When GeCSi10 [Cm] (+1.12% shear strain between [010] and [001]) is calculated with PET-MAD-S 1.6 (machine-learned potential), the energy relative to the unstrained cell is 0.334 meV/atom and the shear stress is 0.502 GPa.
When AsGaIn3P3 [Amm2, no. 38] is calculated with HSE06+D3(BJ), the calculated smallest direct gap is 1.290 eV.
We ran DFT-PBEsol on BaHf2O6Pb [P4/mmm, no. 123] (at 10 GPa) (remark: doubtful) and found that its hole mass (harmonic mean over directions) is 1.456 m_e.
We ran DFT-PBEsol on bcc tantalum metal and found that its bulk modulus is 209 GPa. As measured, it has a bulk modulus of 196.3 GPa.
When Sc2V [P-6m2] is calculated with DFT-PBEsol, the calculated band gap is 0.00 eV.
When zinc-blende Si0.5Ge0.5 is calculated with LAK, the Poisson's ratio (Hill average) is 0.181, the Vickers hardness (empirical estimate) is 9.882 GPa, the longitudinal speed of sound in a polycrystal is 6.673 km/s, the transverse speed of sound in a polycrystal is 4.164 km/s and the elastic Debye temperature is 486.3 K.
When Cs2NaYF6 (cesium sodium yttrium fluoride) [Fm-3m, no. 225] is calculated with DFT-r2SCAN, the volume is 18.4 Å³/atom.
We ran DFT-PBEsol on a 2D form of PtSe4Sn (+1% biaxial strain in its plane) (remark: without LO-TO splitting) and found that its top optical phonon is 234 cm-1.
We ran DFT (LDA) on GeS3SeZr [P3m1, no. 156] and found that its density of states within about 0.2 eV of the Fermi level is 0.121 states/eV per atom.
We ran GW (G0W0 from PBE) on Al3GaN4 [Pm-3m] (at 3 GPa) and found that its calculated band gap is 3.46 eV. Experiment gives Al3GaN4 (alloy, P63mc) a band gap of 5.2 eV (film, doped, 295 K, photoluminescence).
We ran rev-vdW-DF2 on Sb6Se2Te7 [C2/m, no. 12] and found that its energy of formation is -0.15 eV/atom.
When ReS2Te2Ti [P-6m2, no. 187] is calculated with DFT (LDA), the volume is 19.9 Å³/atom.
When Hf2O6PbSr [P4/mmm, no. 123] is calculated with SevenNet-0 (machine-learned potential) (remark: without LO-TO splitting), the top optical phonon is 760 cm-1.
When Al3As2InP2 [C2, no. 5] is calculated with DFT-PBEsol, the volume is 22.7 Å³/atom.
When CaCdF4 [R-3m, no. 166] (+0.75% biaxial strain in the (10-10) plane) is calculated with DFT (LDA), the mean electron mass is 0.54 m_e.
When ordered Sn0.4Si0.6 [C2/m, no. 12] (+1.2% shear strain between [001] and [010]) is calculated with DFT-r2SCAN, the calculated smallest direct gap is 0.476 eV.